Computed values

crystal & space group & case & functional & remark & result & experiment \\
\hline
TlInI2 & P4/mmm & - & DFT (LDA) & doubtful & hole mass (harmonic mean over directions) 0.232 m_e & - \\
Ba3Ti2SnO9 & Cmmm & uniaxially strained by +2.4% along [100] & r²SCAN+D3(BJ)-ATM & - & hole mass (harmonic mean over directions) 1.258 m_e; energy relative to the unstrained cell 6.520 meV/atom; uniaxial stress, positive in tension 6.574 GPa & - \\
ordered Hf0.25Ti0.75O2 & Cmmm & under biaxial strain of -1.5% in the (100) plane & PBE+U & - & hole mass (harmonic mean over directions) 2.162 m_e & - \\
BaAl2TiO6 & P4/mmm & - & DFT-r2SCAN & - & hole mass (harmonic mean over directions) 1.818 m_e & - \\
La2LuScO6 & Pm & - & DFT-PBEsol & doubtful & hole mass (harmonic mean over directions) 2.109 m_e & - \\
Pb2ZrTiO6 & Pmm2 & -1.6% biaxial strain in the (001) plane & WC & doubtful & hole mass (harmonic mean over directions) 0.494 m_e & - \\
Mg2SnGeO6 & R3 & +2% uniaxial strain along [11-20], other dimensions held & DFT-PBE & doubtful & hole mass (harmonic mean over directions) 1.971 m_e & - \\
monoclinic In2Ge2O7 & - & pressure: 6 GPa & revPBE & doubtful & hole mass (harmonic mean over directions) 1.301 m_e & - \\
NaReO4 & I41/amd & - & r²SCAN+rVV10 & - & hole mass (harmonic mean over directions) 2.425 m_e & - \\
KYTi2O6 & I-42m & - & AM05 & - & hole mass (harmonic mean over directions) 1.059 m_e & - \\
Ba2BiNbO6 & Amm2 & - & DFT-r2SCAN & - & hole mass (harmonic mean over directions) 0.276 m_e & - \\
orthorhombic SiSe2 & - & - & r²SCAN+rVV10 & - & hole mass (harmonic mean over directions) 1.285 m_e & - \\
NaBiTi2O6 & P4mm & pressure: 8 GPa & DFT (LDA) & doubtful & hole mass (harmonic mean over directions) 1.491 m_e & - \\
MgO & P42/mnm & uniaxially strained by +2% along [001] & LAK & - & hole mass (harmonic mean over directions) 2.005 m_e; energy relative to the unstrained cell 2.741 meV/atom; uniaxial stress, positive in tension 2.743 GPa & - \\
demicheleite-(Br) (BiSBr) & - & - & PBE+D3(BJ) & - & hole mass (harmonic mean over directions) 0.905 m_e & - \\
GeC7 & P-43m & -0.5% biaxial strain in the (001) plane & DFT-r2SCAN & - & hole mass (harmonic mean over directions) 0.328 m_e; energy relative to the unstrained cell 0.908 meV/atom; mean in-plane stress, positive in tension -4.106 GPa & - \\
InAl2N3 & Cmc21 & uniaxially strained by +1.5% along [001] & DFT-r2SCAN & doubtful & hole mass (harmonic mean over directions) 0.746 m_e & - \\
InAlO3 & P63/mmc & - & r²SCAN+rVV10 & - & hole mass (harmonic mean over directions) 1.457 m_e & - \\
AgBP2S6 & - & 2D form, under an in-plane biaxial strain of -0.75% & DFT-PBEsol & - & hole mass (harmonic mean over directions) 1.017 m_e & - \\
ordered Hf0.5Zr0.5O2 & P-4m2 & pressure: 6 GPa & DFT-PBE & doubtful & hole mass (harmonic mean over directions) 1.671 m_e & - \\
In2GaAlS5O & Cm & - & optB88-vdW & - & hole mass (harmonic mean over directions) 1.203 m_e & - \\
CdCl2-type NiCl2 & - & under biaxial strain of -2% in the (0001) plane & DFT (LDA) & - & hole mass (harmonic mean over directions) 1.163 m_e; largest spin moment on one atom 1.407 μB & unstrained NiCl2 (R-3m): ordered moment 2.11 μB (for Ni) \\
ordered In0.5Ga0.5P0.625As0.375 & Cm & uniaxially strained by -0.8% along [010] & DFT-PBE & doubtful: the gap is so narrow that the bands may be inverted & hole mass (harmonic mean over directions) 0.065 m_e & - \\
4H-SiC & P63mc & uniaxially strained by +2.4% along [1-100] & DFT (LDA) & - & hole mass (harmonic mean over directions) 0.738 m_e & unstrained SiC (4H, P63mc): hole mass 1 m_e (300 K) \\
NaLaTi2O6 & P4/mmm & - & DFT-PBEsol & doubtful & hole mass (harmonic mean over directions) 1.211 m_e & - \\
In2GeSiO7 & Cm & under biaxial strain of -1% in the (001) plane & PBE+D3 & - & hole mass (harmonic mean over directions) 1.991 m_e & - \\
pyrochlore Yb2Ti2O7 & - & - & DFT-PBEsol & doubtful & hole mass (harmonic mean over directions) 0.650 m_e & - \\
cotunnite-type PbF2 & - & under biaxial strain of +0.5% in the (010) plane & DFT-PBE & doubtful & hole mass (harmonic mean over directions) 1.691 m_e & - \\
Sc5AlN6 & Cm & - & DFT-PBEsol & - & hole mass (harmonic mean over directions) 0.360 m_e; shear modulus (Hill average) 71.96 GPa; Young's modulus (Hill average) 189.7 GPa; Poisson's ratio (Hill average) 0.318; longitudinal speed of sound in a polycrystal 8.567 km/s & - \\
ZrSi3O8 & P-4m2 & under biaxial strain of +3% in the (001) plane & DFT-PBEsol & doubtful & hole mass (harmonic mean over directions) 2.163 m_e; energy relative to the unstrained cell 10.23 meV/atom & - \\
BiScSeTe2 & R3m & - & DFT (LDA) & doubtful: the gap is so narrow that the bands may be inverted & hole mass (harmonic mean over directions) 0.146 m_e & - \\
ordered Cd0.5Hg0.5InAlO4 & Pm & - & SCAN & doubtful & hole mass (harmonic mean over directions) 2.536 m_e & - \\